Relaxed structures from a DFT study of Zr on Mg's site in MgO (Fm-3m)

They can include metastable forms and reference structures, such as a clean host or a free molecule. Learned potentials proposed many of the starting structures, and made any amorphous part.

A periodic cell (Mg38O39Zr, charge +1, net moment 1 μB), relaxed in DD-RSH-CAM:
78
Lattice="-6.306 4.204 6.306 -6.306 -6.306 4.204 6.306 4.204 6.306" pbc="T T T"
O -2.097 -2.097 2.093
Mg -2.168 0 2.138
O 0.001 -0.001 2.097
Mg -4.165 -4.171 4.198
O -4.192 -2.097 4.198
Mg -2.098 -2.1 4.203
Mg -4.205 -0.008 4.208
O -2.098 0 4.197
Mg 0.001 0.001 4.222
O -4.206 2.103 4.204
Mg -2.095 2.099 4.204
O 0.001 2.098 4.196
Mg 2.097 2.099 4.204
O -4.206 -4.209 6.297
Mg -6.305 -4.141 6.343
O -6.305 -2.096 6.304
Mg -4.205 -2.097 6.293
O -2.098 -2.106 6.305
Mg -6.305 -0.027 6.307
O -4.192 -0.009 6.303
Mg -2.098 -0.006 6.298
O 0.001 -0.007 6.307
O -6.305 2.02 6.3
Mg -4.165 2.065 6.303
O -2.09 2.091 6.303
Mg 0.001 2.105 6.294
O 2.092 2.091 6.303
O -8.395 -2.107 8.396
Mg -6.305 -2.096 8.409
O -4.215 -2.107 8.396
Mg -2.168 -2.106 8.363
Mg -8.403 -0.005 8.404
O -6.305 -0.009 8.411
Mg -4.207 -0.005 8.404
O -2.097 -0.008 8.408
Mg 0.001 0.062 8.365
Mg -6.305 2.036 8.442
O -4.207 2.107 8.399
Mg -2.097 2.103 8.403
O 0.001 2.107 8.396
Mg 2.099 2.103 8.403
Mg -4.136 4.204 8.444
O -2.089 4.206 8.411
Mg 0.001 4.194 8.398
O 2.091 4.206 8.411
O -10.43 -2.104 10.505
Mg -8.379 -2.104 10.505
O -6.305 -2.104 10.506
Mg -4.231 -2.104 10.506
O -2.18 -2.104 10.506
O -8.396 0.007 10.504
Mg -6.305 -0.007 10.513
O -4.214 0.007 10.504
Mg -2.138 0.033 10.504
O 0.001 0.078 10.507
O -6.305 2.105 10.5
Mg -4.206 2.104 10.509
O -2.112 2.108 10.504
Mg 0.001 2.125 10.5
O -4.206 4.204 10.502
Mg -2.099 4.196 10.514
O 0.001 4.194 10.503
Mg 0.001 6.239 10.464
O -2.098 6.308 10.51
Mg -8.401 0 12.603
O -6.305 0 12.611
Mg -4.209 0 12.603
O -2.098 -0.005 12.603
Mg -6.305 2.097 12.585
O -4.206 2.098 12.611
Mg -2.099 2.107 12.599
Mg -4.206 4.199 12.604
O -2.112 4.195 12.609
Mg -2.138 6.269 12.609
O -6.305 2.099 14.71
Mg -4.136 2.098 14.669
O -4.207 4.196 14.714
Zr -6.305 2.1 16.811

A periodic cell (Mg38O39Zr, net moment 2 μB), relaxed in DD-RSH-CAM:
78
Lattice="-6.306 4.204 6.306 -6.306 -6.306 4.204 6.306 4.204 6.306" pbc="T T T"
O -2.103 -2.101 2.099
Mg -2.141 0 2.136
O 0.001 -0.013 2.206
Mg -4.193 -4.179 4.196
O -4.187 -2.088 4.195
Mg -2.099 -2.101 4.202
Mg -4.206 -0.004 4.209
O -2.108 0.003 4.207
Mg 0.001 0.003 4.222
O -4.205 2.102 4.201
Mg -2.095 2.101 4.206
O 0.001 2.112 4.205
Mg 2.096 2.101 4.206
Mg -6.305 -4.181 6.307
O -4.204 -4.207 6.3
O -6.305 -2.094 6.312
Mg -4.206 -2.102 6.292
O -2.108 -2.109 6.294
Mg -6.305 -0.04 6.312
O -4.187 -0.017 6.306
Mg -2.099 -0.004 6.3
O 0.001 0.006 6.294
O -6.305 1.927 6.316
Mg -4.194 2.074 6.304
O -2.094 2.091 6.303
Mg 0.001 2.102 6.299
O 2.096 2.091 6.303
O -8.399 -2.108 8.394
Mg -6.305 -2.103 8.406
O -4.211 -2.108 8.394
Mg -2.141 -2.106 8.365
Mg -8.403 -0.005 8.405
O -6.305 -0.019 8.425
Mg -4.207 -0.005 8.406
O -2.103 -0.004 8.403
Mg 0.001 0.026 8.393
Mg -6.305 2.072 8.414
O -4.2 2.102 8.404
Mg -2.097 2.104 8.402
O 0.001 2.117 8.381
Mg 2.099 2.104 8.402
Mg -4.163 4.204 8.443
O -2.093 4.206 8.413
Mg 0.001 4.201 8.401
O 2.095 4.207 8.413
O -10.404 -2.104 10.506
Mg -8.385 -2.104 10.506
O -6.305 -2.104 10.505
Mg -4.225 -2.104 10.506
O -2.206 -2.104 10.505
O -8.4 0.007 10.504
Mg -6.305 -0.003 10.508
O -4.21 0.007 10.504
Mg -2.11 0.025 10.503
O 0.001 0.171 10.491
O -6.305 2.092 10.513
Mg -4.205 2.103 10.508
O -2.117 2.116 10.502
Mg 0.001 2.138 10.495
O -4.195 4.207 10.513
Mg -2.098 4.2 10.515
O 0.001 4.192 10.495
O -2.1 6.305 10.507
Mg 0.001 6.28 10.5
Mg -8.4 -0.003 12.601
O -6.305 -0.014 12.602
Mg -4.209 -0.003 12.601
O -2.099 -0.003 12.606
Mg -6.305 2.095 12.585
O -4.196 2.095 12.601
Mg -2.098 2.102 12.598
Mg -4.204 4.2 12.605
O -2.118 4.186 12.612
Mg -2.111 6.277 12.611
O -6.305 2.112 14.602
Mg -4.163 2.098 14.671
O -4.2 4.2 14.708
Zr -6.305 2.1 16.812

A periodic cell (Mg38O39Zr, charge -1, net moment 3 μB), relaxed in DD-RSH-CAM:
78
Lattice="-6.306 4.204 6.306 -6.306 -6.306 4.204 6.306 4.204 6.306" pbc="T T T"
O -2.106 -2.101 2.096
Mg -2.105 0.001 2.102
O 0.004 0 2.294
Mg -4.199 -4.203 4.197
O -4.186 -2.086 4.194
Mg -2.103 -2.097 4.196
Mg -4.201 0.003 4.207
O -2.117 0.004 4.216
Mg 0.002 0.007 4.236
O -4.203 2.103 4.195
Mg -2.097 2.101 4.206
O 0.002 2.122 4.215
Mg 2.1 2.101 4.204
Mg -6.303 -4.203 6.302
O -4.202 -4.203 6.299
O -6.305 -2.088 6.313
Mg -4.199 -2.106 6.296
O -2.119 -2.109 6.283
Mg -6.305 -0.036 6.31
O -4.186 -0.018 6.305
Mg -2.105 -0.006 6.306
O 0.001 0.01 6.286
O -6.304 1.905 6.306
Mg -4.206 2.105 6.305
O -2.083 2.083 6.304
Mg 0.001 2.093 6.305
O 2.086 2.082 6.305
O -4.004 4.201 6.303
Mg 2.063 4.202 6.303
O -8.389 -2.107 8.384
Mg -6.303 -2.105 8.397
O -4.221 -2.106 8.385
Mg -2.098 -2.105 8.408
Mg -8.401 -0.006 8.403
O -6.304 -0.018 8.426
Mg -4.205 -0.004 8.404
O -2.107 0 8.401
Mg -0.002 -0.01 8.407
Mg -6.302 2.108 8.4
O -4.197 2.098 8.406
Mg -2.099 2.102 8.403
O 0 2.116 8.381
Mg 2.097 2.104 8.404
Mg -4.206 4.203 8.399
O -2.083 4.204 8.422
Mg -0.001 4.204 8.41
O 2.085 4.205 8.423
Mg -8.367 -2.104 10.505
O -6.305 -2.104 10.506
O -2.3 -2.103 10.504
O -8.39 0.016 10.502
Mg -6.305 0.006 10.502
O -4.221 0.015 10.504
Mg -2.098 -0.007 10.502
O 0 0.194 10.501
O -6.304 2.088 10.521
Mg -4.198 2.104 10.501
O -2.118 2.116 10.502
Mg 0.001 2.134 10.497
O -4.185 4.207 10.524
Mg -2.105 4.204 10.511
O 0.001 4.186 10.495
O -2.102 6.302 10.508
Mg 0 6.301 10.505
Mg -8.404 -0.003 12.603
O -6.306 -0.024 12.592
Mg -4.207 -0.003 12.601
O -2.101 -0.005 12.612
Mg -6.306 2.091 12.572
O -4.187 2.094 12.591
Mg -2.103 2.095 12.6
Mg -4.201 4.196 12.611
O -2.118 4.185 12.613
Mg -2.105 6.301 12.61
Zr 0.001 8.406 12.608
O -6.308 2.098 14.513
Mg -4.198 2.097 14.705
O -4.198 4.199 14.711

A periodic cell (Mg38O39Zr, charge -2), relaxed in DD-RSH-CAM with forces of up to 0.14 eV/Å left:
78
Lattice="-6.306 4.204 6.306 -6.306 -6.306 4.204 6.306 4.204 6.306" pbc="T T T"
O -2.125 -2.12 2.111
Mg -2.103 0.003 2.098
O 0.01 -0.197 2.265
Mg -4.24 -4.229 4.197
O -4.183 -2.079 4.196
Mg -2.108 -2.111 4.2
Mg -4.195 0.002 4.205
O -2.103 -0.008 4.205
Mg 0.006 -0.021 4.215
O -4.174 2.072 4.178
Mg -2.092 2.094 4.194
O 0.006 2.096 4.175
Mg 2.103 2.095 4.193
Mg -6.301 -4.261 6.207
O 0.006 0.038 6.25
O -4.178 -4.185 6.317
O -6.301 -2.113 6.287
Mg -4.194 -2.115 6.293
O -2.104 -2.107 6.291
Mg -6.3 -0.07 6.333
O -4.182 -0.035 6.3
Mg -2.107 -0.002 6.298
Mg -4.241 2.116 6.3
O -2.076 2.081 6.289
Mg 0.006 2.104 6.278
O 2.089 2.081 6.29
Zr -6.294 4.198 6.296
O -3.989 4.197 6.304
Mg -2.051 4.198 6.3
O 0.007 4.198 6.3
Mg 2.066 4.199 6.3
O -6.298 1.832 6.504
Mg 0.005 0.073 8.339
O 0.006 2.163 8.34
O -8.381 -2.112 8.388
Mg -6.3 -2.127 8.383
O -4.219 -2.112 8.387
Mg -2.103 -2.115 8.399
Mg -8.406 -0.013 8.408
Mg -4.193 -0.013 8.408
O -2.126 0.01 8.386
O -4.168 2.081 8.419
Mg -2.101 2.104 8.396
Mg 2.112 2.104 8.396
Mg -4.192 4.204 8.403
O -2.075 4.203 8.417
Mg 0.005 4.218 8.421
O 2.087 4.203 8.415
O -6.3 -0.073 8.465
Mg -6.298 2.019 8.466
O 0.003 0.256 10.304
O -2.301 -2.105 10.5
O -8.383 0.01 10.514
Mg -6.3 -0.013 10.526
O -4.218 0.01 10.515
Mg -2.054 -0.024 10.504
Mg -4.188 2.093 10.507
O -2.114 2.126 10.504
Mg 0.004 2.16 10.472
O -4.192 4.197 10.512
Mg -2.102 4.206 10.511
O 0.005 4.203 10.517
O -2.12 6.274 10.484
O -6.301 2.054 10.554
Mg 0.005 6.351 10.597
Mg -8.399 -0.004 12.61
O -6.301 -0.005 12.629
Mg -4.203 -0.004 12.61
O -2.119 0.019 12.625
Mg -6.302 2.112 12.589
O -4.193 2.097 12.599
Mg -2.101 2.089 12.599
Mg -4.188 4.201 12.603
O -2.113 4.17 12.607
Mg -2.053 6.319 12.604
O -6.306 2.293 14.537
Mg -4.192 2.088 14.707
O -4.169 4.212 14.692

A periodic cell (Mg38O39Zr, charge -2, net moment 2 μB), relaxed in DD-RSH-CAM with forces of up to 0.13 eV/Å left:
78
Lattice="-6.306 4.204 6.306 -6.306 -6.306 4.204 6.306 4.204 6.306" pbc="T T T"
O -2.107 -2.104 2.1
Mg -2.099 0.002 2.094
O 0.016 -0.015 2.294
Mg -4.204 -4.211 4.196
O -4.19 -2.093 4.193
Mg -2.105 -2.099 4.199
Mg -4.2 -0.002 4.205
O -2.115 0.002 4.209
Mg 0.004 0.004 4.243
O -4.201 2.098 4.195
Mg -2.096 2.099 4.205
O 0.002 2.118 4.21
Mg 2.099 2.1 4.205
Mg -6.304 -4.213 6.296
O -4.2 -4.201 6.301
O -6.306 -2.1 6.309
Mg -4.201 -2.105 6.294
O -2.12 -2.109 6.283
Mg -6.302 -0.046 6.311
O -4.185 -0.018 6.305
Mg -2.103 -0.008 6.3
O 0.003 0.012 6.291
O -6.292 1.904 6.317
Mg -4.199 2.099 6.305
O -2.081 2.081 6.303
Mg 0.003 2.095 6.301
O 2.09 2.086 6.305
O -4.008 4.189 6.315
Mg -2.058 4.2 6.304
O -8.394 -2.109 8.388
Mg -6.306 -2.108 8.397
O -4.224 -2.108 8.383
Mg -2.106 -2.106 8.401
Mg -8.402 -0.008 8.404
O -6.306 -0.021 8.427
Mg -4.208 -0.007 8.404
O -2.109 0.003 8.397
Mg -0.001 -0.002 8.403
Mg -6.303 2.1 8.404
O -4.195 2.095 8.41
Mg -2.096 2.105 8.403
O 0.003 2.119 8.38
Mg 2.099 2.106 8.403
Mg -4.198 4.204 8.406
O -2.08 4.206 8.424
Mg 0.002 4.206 8.41
O 2.09 4.207 8.419
O -6.305 -2.104 10.506
Mg -4.246 -2.102 10.504
O -2.296 -2.091 10.492
O -8.394 0.012 10.502
Mg -6.307 0.004 10.506
O -4.223 0.018 10.504
Mg -2.105 -0.001 10.502
O -0.012 0.195 10.49
O -6.306 2.086 10.516
Mg -4.201 2.106 10.508
O -2.119 2.117 10.503
Mg -0.001 2.145 10.496
O -4.184 4.208 10.524
Mg -2.103 4.203 10.514
O 0.002 4.199 10.498
O -2.104 6.3 10.506
Mg 0 6.312 10.511
Mg -8.403 -0.002 12.602
O -6.305 -0.019 12.598
Mg -4.207 -0.001 12.602
O -2.103 0.001 12.612
Mg -6.308 2.095 12.564
O -4.189 2.096 12.598
Mg -2.104 2.101 12.602
Mg -4.199 4.197 12.609
O -2.113 4.192 12.614
Mg -2.1 6.31 12.611
O -6.32 2.113 14.513
Mg -4.205 2.097 14.713
O -4.197 4.202 14.707
Zr -6.305 2.1 16.812
